DFT results

TaP in P6_3/mmc, hexagonal
functional: PET-OMAD-S (machine-learned potential)
elastic constant C44: 28.12 GPa
Poisson's ratio (Hill average): 0.421

LuIn3C3 in P63/mmc
functional: PET-OMat-S (machine-learned potential)
elastic constant C44: 61.06 GPa
Poisson's ratio (Hill average): 0.239
longitudinal speed of sound in a polycrystal: 4.908 km/s
transverse speed of sound in a polycrystal: 2.874 km/s
elastic Debye temperature: 374.3 K

Ru4CuGa5 in P4/mmm, tetragonal
functional: PET-MAD-S 1.6 (machine-learned potential)
elastic constant C44: 73.39 GPa
Poisson's ratio (Hill average): 0.303
longitudinal speed of sound in a polycrystal: 5.159 km/s
transverse speed of sound in a polycrystal: 2.744 km/s
elastic Debye temperature: 384.1 K

ScInSe2 in R-3m, rhombohedral
functional: SevenNet-0 (machine-learned potential)
elastic constant C44: 16.70 GPa
Poisson's ratio (Hill average): 0.298
longitudinal speed of sound in a polycrystal: 3.511 km/s
transverse speed of sound in a polycrystal: 1.882 km/s
elastic Debye temperature: 210.8 K

Na2AgAsS4 in I-4, tetragonal
functional: PET-MAD-S 1.6 (machine-learned potential)
elastic constant C44: 11.62 GPa
Poisson's ratio (Hill average): 0.349
longitudinal speed of sound in a polycrystal: 3.806 km/s
transverse speed of sound in a polycrystal: 1.831 km/s
elastic Debye temperature: 215.0 K

CaMnAsH in P4/nmm, tetragonal
functional: PET-OMat-S (machine-learned potential)
elastic constant C44: 48.26 GPa
Poisson's ratio (Hill average): 0.265
longitudinal speed of sound in a polycrystal: 4.899 km/s
transverse speed of sound in a polycrystal: 2.770 km/s
elastic Debye temperature: 368.7 K

HfSn5N8 in R-3m, rhombohedral
functional: PET-OMat-S (machine-learned potential)
elastic constant C44: 86.12 GPa
Poisson's ratio (Hill average): 0.250
longitudinal speed of sound in a polycrystal: 6.130 km/s
transverse speed of sound in a polycrystal: 3.538 km/s
elastic Debye temperature: 489.7 K

KLuTe4 in P4/nbm, tetragonal
functional: PBEsol
elastic constant C44: 11.75 GPa
Poisson's ratio (Hill average): 0.261
longitudinal speed of sound in a polycrystal: 2.936 km/s
transverse speed of sound in a polycrystal: 1.671 km/s
elastic Debye temperature: 173.8 K

CsIF2 in P6_3/mmc, hexagonal
functional: PBEsol
elastic constant C44: -0.87 GPa

Na2AgAuSe2 in P-6m2, hexagonal
functional: PET-OMat-S (machine-learned potential)
elastic constant C44: 7.28 GPa
Poisson's ratio (Hill average): 0.350
longitudinal speed of sound in a polycrystal: 2.887 km/s
transverse speed of sound in a polycrystal: 1.387 km/s
elastic Debye temperature: 161.6 K

Co2LiSi in Fm-3m, cubic
functional: BEEF-vdW
elastic constant C44: 128.2 GPa
Poisson's ratio (Hill average): 0.224
longitudinal speed of sound in a polycrystal: 7.294 km/s
transverse speed of sound in a polycrystal: 4.352 km/s
elastic Debye temperature: 660.1 K

Ta2Ru5 in R-3m, rhombohedral
functional: PET-OMAD-S (machine-learned potential)
elastic constant C44: 28.65 GPa
Poisson's ratio (Hill average): 0.390
longitudinal speed of sound in a polycrystal: 5.041 km/s
transverse speed of sound in a polycrystal: 2.139 km/s
elastic Debye temperature: 294.6 K

Nb2CuAl3 in R-3m, rhombohedral
functional: r²SCAN
elastic constant C44: 122.7 GPa
Poisson's ratio (Hill average): 0.193
longitudinal speed of sound in a polycrystal: 7.368 km/s
transverse speed of sound in a polycrystal: 4.545 km/s
elastic Debye temperature: 604.3 K

Cs2NaP in P6_3/mmc, hexagonal, same cell size and shape as Rb2NaP
functional: SevenNet-0 (machine-learned potential)
elastic constant C44: 11.66 GPa
Poisson's ratio (Hill average): 0.366
longitudinal speed of sound in a polycrystal: 2.798 km/s
transverse speed of sound in a polycrystal: 1.288 km/s
elastic Debye temperature: 132.2 K

AuIn3P2Te2 in P-4m2, tetragonal
functional: r²SCAN
elastic constant C44: 29.01 GPa
Poisson's ratio (Hill average): 0.329
longitudinal speed of sound in a polycrystal: 3.776 km/s
transverse speed of sound in a polycrystal: 1.908 km/s
elastic Debye temperature: 206.4 K

Co2FeSi in Fm-3m
functional: HSEsol
elastic constant C44: 169.9 GPa
largest spin moment on one atom: 3.293 μB
Poisson's ratio (Hill average): 0.259
longitudinal speed of sound in a polycrystal: 7.362 km/s
transverse speed of sound in a polycrystal: 4.196 km/s
elastic Debye temperature: 628.8 K
expt.: ordered moment = 2.6 μB (L2_1 full Heusler, for Fe, 300 K, XMCD at L2)

MnIrCoPb in F-43m
functional: HSE06
elastic constant C44: 81.91 GPa
largest spin moment on one atom: 4.186 μB
Poisson's ratio (Hill average): 0.330
longitudinal speed of sound in a polycrystal: 3.929 km/s
transverse speed of sound in a polycrystal: 1.979 km/s
elastic Debye temperature: 262.5 K

W2IrPtNi2 in P4mm, tetragonal
functional: PET-OMat-S (machine-learned potential)
elastic constant C44: 139.8 GPa
Poisson's ratio (Hill average): 0.317
longitudinal speed of sound in a polycrystal: 4.793 km/s
transverse speed of sound in a polycrystal: 2.482 km/s
elastic Debye temperature: 343.3 K

Al4SnSb2Se in I-42m, tetragonal
functional: MACE-MPA-0 (machine-learned potential)
elastic constant C44: 26.72 GPa
Poisson's ratio (Hill average): 0.319
longitudinal speed of sound in a polycrystal: 4.512 km/s
transverse speed of sound in a polycrystal: 2.328 km/s
elastic Debye temperature: 253.6 K

V7InN2 in P4/mmm, tetragonal
functional: MACE-MPA-0 (machine-learned potential)
elastic constant C44: 44.98 GPa
Poisson's ratio (Hill average): 0.381
longitudinal speed of sound in a polycrystal: 6.413 km/s
transverse speed of sound in a polycrystal: 2.813 km/s
elastic Debye temperature: 405.0 K

MnTaNb in P3m1, trigonal, same cell size and shape as TiTaNb
functional: MACE-MPA-0 (machine-learned potential)
elastic constant C44: 39.90 GPa
Poisson's ratio (Hill average): 0.256
longitudinal speed of sound in a polycrystal: 2.915 km/s
transverse speed of sound in a polycrystal: 1.670 km/s
elastic Debye temperature: 211.5 K

Ni3Pd in I4/mmm, tetragonal
functional: EAM (force field)
elastic constant C44: 90.05 GPa
Poisson's ratio (Hill average): 0.328
longitudinal speed of sound in a polycrystal: 4.945 km/s
transverse speed of sound in a polycrystal: 2.503 km/s
elastic Debye temperature: 364.7 K

Hf4MoIr3 in I4/mmm, tetragonal
functional: PET-OMat-S (machine-learned potential)
elastic constant C44: 75.51 GPa
Poisson's ratio (Hill average): 0.337
longitudinal speed of sound in a polycrystal: 4.244 km/s
transverse speed of sound in a polycrystal: 2.104 km/s
elastic Debye temperature: 270.3 K

ordered In0.5Ga0.25Al0.25Sb in P3m1, trigonal
functional: PBEsol
elastic constant C44: 18.94 GPa
Poisson's ratio (Hill average): 0.287
Vickers hardness (empirical estimate): 3.508 GPa
longitudinal speed of sound in a polycrystal: 3.822 km/s
transverse speed of sound in a polycrystal: 2.091 km/s
elastic Debye temperature: 219.2 K

V7Si in I4/mmm
functional: MACE-MPA-0 (machine-learned potential)
elastic constant C44: 49.21 GPa
Poisson's ratio (Hill average): 0.376
longitudinal speed of sound in a polycrystal: 6.428 km/s
transverse speed of sound in a polycrystal: 2.870 km/s
elastic Debye temperature: 409.4 K

ordered RbLiSe0.5Te0.5 in P4mm, tetragonal
functional: SevenNet-0 (machine-learned potential)
elastic constant C44: 9.45 GPa
Poisson's ratio (Hill average): 0.259
longitudinal speed of sound in a polycrystal: 2.819 km/s
transverse speed of sound in a polycrystal: 1.608 km/s
elastic Debye temperature: 171.3 K

ordered Mg0.5Cd0.25Zn0.25S in P3m1, trigonal
functional: MACE-MPA-0 (machine-learned potential)
elastic constant C44: 16.94 GPa
Poisson's ratio (Hill average): 0.342
longitudinal speed of sound in a polycrystal: 5.101 km/s
transverse speed of sound in a polycrystal: 2.502 km/s
elastic Debye temperature: 293.3 K

Hf2Au4Cd3 in P-3m1, trigonal
functional: PET-MAD-S 1.6 (machine-learned potential)
elastic constant C44: 24.72 GPa
Poisson's ratio (Hill average): 0.387
longitudinal speed of sound in a polycrystal: 3.199 km/s
transverse speed of sound in a polycrystal: 1.374 km/s
elastic Debye temperature: 173.0 K

ordered Ga0.5In0.5As0.75Sb0.25 in P3m1, trigonal
functional: HISS
elastic constant C44: 31.29 GPa
Poisson's ratio (Hill average): 0.258
Vickers hardness (empirical estimate): 5.692 GPa
longitudinal speed of sound in a polycrystal: 4.550 km/s
transverse speed of sound in a polycrystal: 2.600 km/s
elastic Debye temperature: 288.0 K

Zr3PtGa5 in P-62m, hexagonal
functional: MACE-MPA-0 (machine-learned potential)
elastic constant C44: 87.34 GPa
Poisson's ratio (Hill average): 0.316
longitudinal speed of sound in a polycrystal: 4.761 km/s
transverse speed of sound in a polycrystal: 2.469 km/s
elastic Debye temperature: 315.7 K

Ti3Mn8Al in P3m1, trigonal
functional: MACE-MPA-0 (machine-learned potential)
elastic constant C44: 56.62 GPa
Poisson's ratio (Hill average): 0.334
longitudinal speed of sound in a polycrystal: 6.250 km/s
transverse speed of sound in a polycrystal: 3.122 km/s
elastic Debye temperature: 448.9 K

Zr2TiVS8 in P-3m1
functional: rev-vdW-DF2
elastic constant C44: 14.55 GPa
largest spin moment on one atom: 1.099 μB
Poisson's ratio (Hill average): 0.210